## spinel CdAl₂O₄
LDA results
calculated energy band gap: 2.7 eV

## CaMoO4 (space group I41/a)
HSE06 results
calculated energy band gap: 4.9 eV
observed: band gap 3.87 eV (powder, optical band gap)

## 1T-SnSe₂, freestanding sheet, 3 layers
r²SCAN results
calculated energy band gap: 0.9 eV
observed: bulk SnSe2 (1T layered hexagonal (trigonal), P-3m1): band gap 1.0 eV (optical absorption)

## diamond cubic Si (110) surface (space group Fd-3m, No. 227), 9.7 Å film, hydrogen-capped
HSE06 results
calculated energy band gap: 1.7 eV
observed: bulk Si (adamantine, Fd-3m): band gap 1.12 eV (300 K)

## PdNi₅, thin (100)-oriented layer, about 8 Å thick ({110} on the underlying cubic axes), with Mn for the outermost Ni
PBE results
calculated energy band gap: 0.0 eV

## CoNiGe₂ (010) surface (space group Pmn2₁, No. 31), 15.8 Å film
PBE results
calculated energy band gap: 0.0 eV

## wolframite-type MgWO₄ (010) surface (space group P2/c, No. 13), 5.8 Å film
HSE06 results
calculated energy band gap: 5.4 eV
observed: bulk MgWO4 (wolframite, monoclinic, P2/c): band gap 4.06 eV

## Mg₂HfTiO₆ (space group P4/mmm, No. 123)
HSE06 results
calculated energy band gap: 2.5 eV

## Li2HOI (space group Pnma), (001) surface, 6.5 Å film
PBEsol results
calculated energy band gap: 4.0 eV

## OsRuAl₄ (space group C2/m, No. 12)
HSE06 results
calculated energy band gap: 0.8 eV

## NaLiY₂Se₄ (010) surface (space group C2/m, No. 12), 4.1 Å film
PBEsol results
calculated energy band gap: 2.7 eV

## Ga2AlN3 (space group P3m1)
optB86b-vdW results
calculated energy band gap: 2.4 eV
observed: Ga2AlN3 (alloy, P63mc): band gap 4.09 eV (film, photoluminescence peak)

## W₂S₃Se (space group P2/m, No. 10)
HSE06 results
calculated energy band gap: 1.3 eV

## HfGa (11-20) surface (space group P-6m2, No. 187), 6.2 Å film
PBE results
calculated energy band gap: 0.0 eV

## Ga2Se3 (space group R-3c), (0001) surface, 8.8 Å film
WC results
calculated energy band gap: 0.5 eV
observed: bulk Ga2Se3 (phase not stated): band gap 1.98 eV

## HfSSe (space group P3m1, No. 156)
HSE06@PBE results
calculated energy band gap: 1.4 eV